Crystal	Space group	Case	Method	Remark	Result	lab value
WC-type NbN	P-6m2	isolated Ge solute atom	r2SCAN	-	solution energy of Ge on the N site 4.33 eV; solution energy of Ge on the N site at saturation 4.78 eV; misfit volume of substitutional germanium on the nitrogen sublattice 13.4 Å³	-
CoGa14AlO24	P1	-	HSE06	-	computed band gap 4.25 eV	-
Hf<sub>2</sub>(CN<sub>2</sub>)N<sub>2</sub>	P-3m1	-	HISS	-	band gap calculated with HISS 4.09 eV; computed excess of the smallest direct bandgap over the fundamental bandgap at the HISS level 0.35 eV	-
MgNiSnO4	Imma	-	r2SCAN	-	net spin moment 0.00 Bohr magnetons per atom	-
FeCoSi	Pnma	j: 1.0, double counting: fixed, kelvin: 600	r2SCAN+DMFT at 600 K with J = 1 eV and a fixed double counting	-	smaller of the magnetic-ion shares of the valence and conduction band edge states in DMFT, taken as 0 when no gap exists or a wide band sets it 0.00 %	-
Ta<sub>3</sub>W<sub>6</sub>Mo	P2<sub>1</sub>/m	-	r2SCAN	-	G-modulus 120 GPa; modulus of elasticity 316 GPa	-
orthorhombic CaNbO<sub>3</sub> (110) surface	-	-	r2SCAN	-	surface energy γ 1.37 J m-2	-
CaRhTeO<sub>6</sub>	P312	-	r2SCAN+rVV10	the magnetic order is undecided	net spin moment 0.11 Bohr magnetons per atom	-
La<sub>2</sub>Mn<sub>2</sub>Si<sub>2</sub>N (001) surface	C2/m	-	r2SCAN	-	WF 3.02 eV	-
YRu<sub>2</sub>RhB<sub>2</sub> (041) surface	Cmmm	-	r2SCAN	-	WF 3.87 eV	-
KBaMg2Si2	P4mm	-	r2SCAN	-	net spin moment 0.00 Bohr magnetons per atom	-
stannite-type Cu2ZnGeS4	-	-	r2SCAN	-	incompressibility 83 GPa	-
CaSnF<sub>6</sub>	R-3	-	r2SCAN+rVV10	-	E<sub>f</sub> -3.36 eV/atom	-
L21 CuAuZn<sub>2</sub>	-	-	r2SCAN	-	net spin moment 0.00 Bohr magnetons per atom	-
Cu2BeSnSe4	I-4	(112) surface	r2SCAN	may be polar	surface energy γ 0.46 J m-2	-
CdGeN2	I-42d	-	HSE06	-	computed E<sub>g</sub>^dir 2.02 eV	-
CdZnPb2Sb4	I-4	-	HSE06	-	computed band gap 0.00 eV	-
GdAgTe<sub>2</sub>	P-42<sub>1</sub>m	-	r2SCAN+rVV10	-	computed band gap 1.10 eV	-
YMoO<sub>3</sub>	Pnma	-	r2SCAN+U	-	surface V_O formation energy 4.51 eV	-
Sc<sub>2</sub>GeSe<sub>4</sub>	Fd-3m	-	HSE06	-	computed band gap 1.25 eV	-
YTe3	Cmcm	-	r2SCAN+rVV10	-	interlayer slip barrier per unit area 4.05 meV Å⁻²; sliding barrier ΔE<sub>slide</sub> (larger value if there are two inequivalent gaps) 4.05 meV Å⁻²	-
SrCu<sub>2</sub>Al<sub>3</sub>	P6/mmm	-	r2SCAN+rVV10	-	computed band gap 0.00 eV	-
Ti<sub>2</sub>ReB<sub>2</sub>	P4/mbm	-	r2SCAN	-	G-modulus 203 GPa; modulus of elasticity 484 GPa	-
Y<sub>2</sub>Pt<sub>3</sub>In<sub>5</sub>	Cmc2<sub>1</sub>	-	r2SCAN	-	incompressibility 103 GPa	-
Nd2S3	Pnma	-	HSE06	4f levels left out	computed E<sub>g</sub>^dir 1.53 eV; computed E<sub>gap</sub> with SO coupling 1.47 eV	Nd2S3 (phase not stated): band gap 2.65 eV; Nd2S3 (γ, Th3P4-defect structure, I-43d): optical gap 3.0 eV (approximate value, optical absorption)
Ti<sub>8</sub>C<sub>3</sub>N<sub>2</sub>	C2/m	P interstitial (P<sub>i</sub>)	r2SCAN	with one N atom pushed out of its site, with the framework broken	binding energy of a single interstitial P atom 1.01 eV	-
HfTeSe	P3m1	-	r2SCAN+D4	-	interlayer slip barrier per unit area 1.89 meV Å⁻²; sliding barrier ΔE<sub>slide</sub> (larger value if there are two inequivalent gaps) 1.89 meV Å⁻²	-
MnIr<sub>7</sub>	Fm-3m	-	r2SCAN+rVV10	-	magnetisation μ<sub>0M</sub> 0.00 T; magnitude of the spin polarisation P at the Fermi energy 0.00 %	-
rock-salt ScS	Fm-3m	compare: structure	BEEF-vdW	-	BEEF-vdW formation energy -1.872 eV/atom; BEEF-vdW ensemble standard deviation of the formation energy 0.185 eV/atom; standard deviation σ of ΔE vs. the lower-energy crystal structure in the trial report 12 meV/atom; ensemble fraction with E < E(lower structure reported in the trial) 7 %	formation enthalpy -413 kJ/mol (NaCl type, 298 K)
K3NdAs2S8	C2/c	-	r2SCAN+rVV10	-	E<sub>f</sub> -1.09 eV/atom	-
CsYCdSe<sub>3</sub>	Cmcm	-	HSE06+D3	-	computed E<sub>g</sub>^dir 3.19 eV; computed E<sub>gap</sub> with SO coupling 2.96 eV; volumetric mass density 5.32 g/cm³; decomposition energy ΔE<sub>d</sub> (compound minus competing phases) 0 meV/atom	optical gap 2.54 eV (for light along the 11.1 Å axis, at an unstated temperature, by optical absorption, on a single crystal), density 5.114 g/cm³ (orthorhombic, 153 K, calculated from X-ray cell)
ZnInAlO<sub>4</sub> (11-20) surface	R3m	-	r2SCAN	-	ionisation energy 6.21 eV	-